Calculated properties

As measured, AlGaO3 (alloy, R-3c) has a band gap of 6.45 eV (film, XPS energy-loss onset). We ran PBE0@PBE on monoclinic AlGaO3 in #8 and found that its calculated band gap Eg is 5.84 eV.
We ran PBE0 on CsRbSn2Br6 in P4/mmm (2 + 2 superlattice) and found that its calculated band gap Eg is 1.82 eV.
When monoclinic GaInSeS in #6 (3/3 superlattice) is calculated with HSE06@PBE (remark: doubtful: the k-points may have missed a band edge, or a crossing of bands), the calculated band gap Eg is 1.75 eV.
In the lab, RbCl (Fm-3m) shows a band gap of 8.5 eV. When B2 RbCl is calculated with HSE06, the calculated band gap Eg is 6.09 eV.